compound; space group; case; experiment; theory; remark; volume [Å³/atom]
Ti2GaS; R3m, No. 160; -; -; BEEF-vdW; -; 16.4
Hf2TiAg; P4/mmm, No. 123; -; -; r2SCAN+rVV10; -; 19.3
P; Amm2; -2% biaxial strain in the (001) plane; unstrained P (Cmce): volume = 19.03 Å³/atom (293 K, diffraction); r2SCAN+D3(BJ); -; 20.5
Mg3Sc4Ti; P4/mmm; -; -; PET-OMat-S (machine-learned potential); -; 22.8
CdCo2P2; I4/mmm; +0.75% biaxial strain in the (100) plane; -; optB88-vdW; -; 13.8
AlB2N3; I-4m2, No. 119; -; -; LAK; -; 7.4
ZnHgSe2; P3m1; -; -; r2SCAN meta-GGA; -; 26.0
Al2C; P-3m1, No. 164; -; -; GGA-PBEsol; -; 12.2
AgTlGeF6; P312; -; -; AM05; -; 18.5
PtAg; Pmmn, No. 59; -; -; PET-OMat-S (machine-learned potential); -; 16.5
GaAlNP; P3m1, No. 156; at 3 GPa; -; PET-OMat-S (machine-learned potential); -; 15.5
MgGe3S2Se2; R-3m; -; -; HISS; -; 20.5
Te2Se; R3m, No. 160; at 1 GPa; -; HSE06+D3(BJ); -; 27.6
InGaAlAs3; Pmm2, No. 25; -; -; r2SCAN meta-GGA; -; 24.6
CaAl2O4; P21/m; -; CaAl2O4 (P21/c): volume = 12.76 Å³/atom (diffraction); MACE-MPA-0 (machine-learned potential); -; 10.7
CsLiHgF6; P312; -; -; PBEsol+D3(BJ); -; 17.9
FeCuZn6; P4/mmm, No. 123; -; -; r2SCAN meta-GGA; not the ground state; 13.1
ZrNi2Si2; Fmmm, No. 69; -; ZrNi2Si2 (I4/mmm): volume = 13.61 Å³/atom (diffraction); r2SCAN meta-GGA; -; 13.6
FeB; Cmcm, No. 63; -; FeB (Pnma): volume = 8.23 Å³/atom (300 K, diffraction); r2SCAN+rVV10; -; 8.0
WGe2; I4/mmm, No. 139; -; -; BLYP; -; 16.5
WAg2Ni; Pmmm, No. 47; -; -; EAM (force field); -; 16.1
MnNi2Zn4; R-3m, No. 166; -; -; r2SCAN+rVV10; -; 12.6
In2GaB6; R-3m, No. 166; -; -; GGA-PBEsol; -; 10.8
NaGeO6I; P312, No. 149; -; -; PBE0; -; 12.6